Simulation summary

* Ca2Sc3Se6 (space group #12), lattice parameters set to Ca2Sc3S6 values: hybrid DFT (HSE06) calculated band gap 0.00 eV
* C3Cl3N3 (space group #15): DD-r2SCANH calculated band gap 7.45 eV
* BTe3O3F15 (space group #176), (0001) in-plane biaxial strain of -3%: HSE06+D3 calculated band gap 6.53 eV
* Ag15P4S16Cl3 (space group #220), (110) in-plane biaxial strain of -3%: AK13 calculated band gap 2.61 eV
* CsCl-type PdAl, uniaxial strain ε = -1% along [111]: HISS calculated band gap 0.00 eV
* UPb (space group #221): hybrid DFT (HSE06) calculated band gap 0.00 eV
* Ti3Sb4 (space group #139): hybrid DFT (HSE06) calculated band gap 0.00 eV
* Er2CCl2 (space group #164): HISS calculated band gap 0.18 eV
* C8O4Se2 (space group #29), lattice parameters set to C8O4S2 values: HSE06+D3(BJ) calculated band gap 2.04 eV
* 2H-ScCuO2, uniaxial strain ε = +0.75% along [0001]: hybrid DFT (HSE06) calculated band gap 3.73 eV; vs observed: unstrained ScCuO2 (phase not stated): optical gap 3.3 eV
* MgSc2Ru (space group P4/mmm): SCAN calculated band gap 0.00 eV
* Pd6AuCu2Sn3 (space group #47): DFT (r2SCAN) calculated band gap 0.00 eV
* TaNbWMo (space group #65): DFT (PBEsol) calculated band gap 0.00 eV
* CaAu2GeS2Se2 (space group C2): vdW-DF-cx calculated band gap 1.20 eV
* Tl2FeFCl3 (space group Immm): DFT (r2SCAN) (remark: not the ground state) calculated band gap 0.90 eV
* In3Al4P4As3 (space group #160): DFT (r2SCAN) calculated band gap 1.02 eV
* PS2 (space group P-3m1): r2SCAN+rVV10 calculated band gap 0.00 eV
* Ta3CuAu2Zn6 (space group #65): hybrid DFT (HSE06) calculated band gap 0.00 eV
* Sr2CaGa2P4 (space group #1): r2SCAN0 calculated band gap 2.58 eV
* Sn2PtS6 (space group P-3m1): r2SCAN+rVV10 calculated band gap 1.09 eV
* NbCr3Al2C2 (space group #156): DFT (PBEsol) calculated band gap 0.00 eV
* BiO2 (space group #15): optB88-vdW calculated band gap 1.28 eV; vs observed: optical gap 2.0 eV (at an unstated temperature)
* anti-ThCr2Si2-type Gd2BiO2, (001) in-plane biaxial strain of -2%: hybrid DFT (HSE06) calculated band gap 0.00 eV
* FeNi8Ag2 (space group #12): DFT (PBEsol) calculated band gap 0.00 eV
* In2AlPAs2 (space group #164): DFT-LDA calculated band gap 0.00 eV
* Cs3In3As2 (space group R-3m), on the lattice of Cs3Li3As2: rMGGAC calculated band gap 0.00 eV
* Ni2SiO4 (space group Fd-3m), +2% biaxial strain in the (001) plane: PBEsol+DMFT calculated band gap 5.55 eV
* RuCoNi2Si8 (space group #166), -3% axial strain along [1-100] at fixed cross-section: hybrid DFT (HSE06) calculated band gap 0.00 eV
* BaMoSe4 (space group #88): evGW0@r2SCAN calculated band gap 1.88 eV
* HgSe (space group #194): DFT (PBEsol) calculated band gap 0.00 eV; vs observed: HgSe (F-43m): band gap 0.0 eV (zero-gap material)
* TaRhCo2 (space group #123): DFT (r2SCAN) calculated band gap 0.00 eV
* InGa2TeSe2 (space group #156), pressure: 0.5 GPa: HSE06+D3 calculated band gap 0.93 eV